Ti5Te4 (I4/m): calculated and measured properties

Lattice constant c
- calculated, DFT-PBEsol: 3.658 Å
- calculated, DFT-r2SCAN: 3.757 Å
- calculated, DFT-PBE: 3.722 Å
- experiment: 3.77 Å (Te4Ti5 type)

Volume
- calculated, the RPA on the volume (on r²SCAN's orbitals): 21.62 Å³/atom
- calculated, DFT-PBE: 21.55 Å³/atom
- calculated, MACE-MPA-0 (machine-learned potential): 21.75 Å³/atom
- calculated, vdW-DF-cx: 20.83 Å³/atom
- calculated, DFT-r2SCAN: 21.7 Å³/atom
- calculated, r²SCAN+rVV10: 22.43 Å³/atom
- calculated, DFT-PBEsol: 20.64 Å³/atom
- calculated, PET-OMat-S (machine-learned potential): 21.81 Å³/atom
- calculated, PET-OMAD-S (machine-learned potential): 20.74 Å³/atom
- calculated, PET-MAD-S 1.6 (machine-learned potential): 21.83 Å³/atom
- calculated, DFT (LDA): 20.48 Å³/atom
- experiment: 21.65 Å³/atom (diffraction)

Lattice constant a
- calculated, DFT-PBEsol: 10.08 Å
- calculated, DFT-r2SCAN: 10.2 Å
- calculated, DFT-PBE: 10.21 Å
- experiment: 10.16 Å (Ti5Te4 type, tI18)
- experiment: 10.164 Å (tetragonal)